Calculated properties

## In2GaPAs2 [P3m1]
HSE06 results
calculated energy gap: 0.28 eV

## TiWRu2 [P4/mmm], (110) surface, 6.3 Å film
r²SCAN results
calculated energy gap: 0.00 eV

## Bi3GaO6 [R3]
rSCAN results
calculated energy gap: 2.54 eV

## LaNi2Si2 [Fmmm]
PBE results
calculated energy gap: 0.00 eV

## AuCdSb(110) surface [F-43m], 4.7 Å slab
PBE results
calculated energy gap: 0.00 eV

## ordered W0.5Mo0.5Se1.5Te0.5, free-standing 2D crystal
r2SCAN+rVV10 results
calculated energy gap: 1.46 eV

## gamma-TaNO(100) surface, 12.4 Å slab
PW91 results
calculated energy gap: 2.24 eV
experimental value: bulk TaNO (C2/m): band gap 2.03 eV (powder, optical)

## Ta2Mo3(010) surface [Fmmm], 4.6 Å slab
PBE results
calculated energy gap: 0.00 eV

## YNbO4 [P2/c]
HSE06@PBE results
calculated energy gap: 5.45 eV
experimental value: YNbO4 (C2/c): optical gap 4.3 eV (luminescence excitation spectrum)

## 1T-tin(IV) selenide, free-standing 2D crystal, 1L
LDA results
calculated energy gap: 0.70 eV
experimental value: bulk SnSe2 (CdI2 type (C6), P-3m1): band gap 1.0 eV (indirect)

## ordered ZnS0.5Se0.5 [P3m1]
GLLB-SC results
calculated energy gap: 2.51 eV

## PbSi9 [R3m], (11-20) surface, 7.9 Å film
PBE results
calculated energy gap: 0.00 eV